Task: estimate the r2SCAN+rVV10 result for Nb1 Se5 (No. 63).
Answer: heat of formation -0.48 eV atom⁻¹

Q: What does r2SCAN+rVV10 give for Bi2 Nb1 Sb1 (No. 49)?
A: The heat of formation is -0.10 eV atom⁻¹.

Q: What does r2SCAN give for Co3 Ni1 U5 (No. 156)?
A: The heat of formation is -0.09 eV atom⁻¹.

Q: What does r2SCAN give for B1 W4 Y1 (No. 59)?
A: The heat of formation is -0.13 eV atom⁻¹.

Task: estimate the r2SCAN result for Ba1 F1 Sc1 (No. 139).
Answer: heat of formation -2.02 eV atom⁻¹

Q: What does r2SCAN give for Sr6Ge (P4/nmm)?
A: The heat of formation is -0.24 eV atom⁻¹.

Q: What does r2SCAN give for Ge6 Nb1 (No. 5)?
A: The heat of formation is -0.01 eV atom⁻¹.

Task: estimate the r2SCAN+rVV10 result for La2VTe4 (P21/c).
Answer: heat of formation -1.43 eV atom⁻¹

Task: estimate the r2SCAN+U result for Ag1 O2 Ti1 (No. 12).
Answer: heat of formation -2.41 eV atom⁻¹

Q: What does HSE06 give for Li2 Pb2 S3 (No. 12)?
A: The heat of formation is -0.93 eV atom⁻¹.

Q: What does r2SCAN give for AlRhO3 (R-3)?
A: The heat of formation is -2.02 eV atom⁻¹.

Q: What does HSE06 give for Mg1 Te4 Zn3 (No. 121)?
A: The heat of formation is -0.71 eV atom⁻¹.

Task: estimate the r2SCAN result for Ga1 Ni1 (No. 198).
Answer: heat of formation -0.40 eV atom⁻¹
In the lab, Ga1 Ni1 (Pm-3m) shows a formation enthalpy of -89.7 kJ/mol, or -0.465 eV per atom (give or take 0.02, by high-temperature direct synthesis calorimetry).

Task: estimate the r2SCAN result for Sr3SiO5 (strontium oxyorthosilicate) (No. 130).
Answer: heat of formation -3.22 eV atom⁻¹

Task: estimate the r2SCAN result for F1 Rh1 Se3 Sr2 (No. 29).
Answer: heat of formation -2.04 eV atom⁻¹

Q: What does r2SCAN+rVV10 give for Hf1 O7 Ru1 Ta1 (No. 33)?
A: The heat of formation is -2.56 eV atom⁻¹.

Q: What does r2SCAN give for C4 Mo1 Ta5 (No. 99)?
A: The heat of formation is -0.60 eV atom⁻¹.

Task: estimate the LDA result for Co5 In11 Ni2 (No. 1).
Answer: heat of formation -0.06 eV atom⁻¹

Q: What does r2SCAN give for Al2 Cr4 Mn1 (No. 139)?
A: The heat of formation is -0.11 eV atom⁻¹.

Task: estimate the r2SCAN result for Ag3 Si1 Zr1 (No. 63) (non-spin-polarized).
Answer: heat of formation -0.18 eV atom⁻¹

Task: estimate the r2SCAN result for C1 Ga8 (No. 2).
Answer: heat of formation 0.04 eV atom⁻¹

Task: estimate the r2SCAN result for Co2 Cu1 In1 Ni1 Ti3 (No. 25).
Answer: heat of formation -0.27 eV atom⁻¹

Task: estimate the r2SCAN+U result for La4 Mg1 O12 Ti3 (No. 2).
Answer: heat of formation -3.59 eV atom⁻¹

Q: What does r2SCAN give for Ag2 O4 Ru1 Zn1 (No. 12)?
A: The heat of formation is -0.88 eV atom⁻¹.